Computed values

| Formula | Space group | System | lab value | Method | Remark | Volume per atom [Å3/atom] |
|---|---|---|---|---|---|---|
| GaPO4 | C2221 | - | volume 13.89 Å³/atom (diffraction) | r2SCAN+rVV10 | - | 13.2 |
| MgZn2O3 | P3m1 | +1% biaxial strain in the (0001) plane | - | PET-OMAD-S+D3(BJ) (machine-learned potential) | - | 11.7 |
| CdHg5Te6 | P3m1 | -0.8% [0001] uniaxial strain | - | DFT (LDA) | - | 33.8 |
| ordered Zr2.5Ti0.5Si2 | P4/m | - | - | DFT-HSE06 | - | 18.1 |
| YAuC2 | Amm2 | - | - | DFT-r2SCAN | - | 14.8 |
| MgCd3STe3 | R3m | - | - | PET-OMat-S (machine-learned potential) | - | 33.2 |
| Mo2Si | I4/mcm | - | - | DFT-r2SCAN | - | 14.4 |
| Sb2OSeS | P1 | - | - | DFT-HSE06 | doubtful: the cells may differ in a second way, such as a distortion that only some of them made, so their differences needn't come from the stated change | 25.5 |
| ZrHf2SSe5 | P3m1 | -1.5% [11-20] uniaxial strain | - | r2SCAN+rVV10 | - | 24.7 |
| Sr3TiSn2O9 | P-3m1 | - | - | rigid-ion Morse (force field) | - | 13.0 |
| TaWIr10 | C2/m | - | - | DFT-HSE06 | - | 14.4 |
| VTa3 | P4/mmm | - | - | WC | - | 16.7 |
| ZrOHI | R-3m | under 2 GPa pressure | - | rVV10 | - | 15.8 |
| MnP-type PdSi | - | (001) biaxial strain, ε = -1% | unstrained PdSi (Pnma): volume 14.65 Å³/atom (diffraction) | PET-OMAD-S (machine-learned potential) | - | 14.4 |
| NiCuIn4 | P4/mmm | under 6 GPa pressure | - | DFT-HSE06 | - | 19.0 |
| Ca2MgVO4 | Cmmm | - | - | DFT-HSE06 | not the ground state | 11.8 |
| SnPbGe2 | Pmc21 | (001) biaxial strain, ε = +1.6% | - | r2SCAN+rVV10 | - | 30.6 |
| Zn3Au4Sn | Im-3m | - | - | DFT-r2SCAN | - | 17.0 |
| Li2CdSnTe2Se2 | Fmm2 | - | - | DFT-PBEsol | - | 28.5 |
| In3GaSb2As2 | Cm | - | - | DFT-r2SCAN | - | 30.1 |
| full-Heusler TaFe2Al | - | (110) biaxial strain, ε = +1.6% | - | EAM (force field) | - | 13.8 |
| Co4Ni2Al5In | I4/mmm | - | - | DFT-PBEsol | - | 12.0 |
| ZrPtGe | F-43m | - | ZrPtGe (Pnma): volume 16.91 Å³/atom (295 K, diffraction) | PET-OMat-S (machine-learned potential) | - | 19.9 |
| Ca2PtB | R3m | - | - | DFT-PBEsol | - | 22.9 |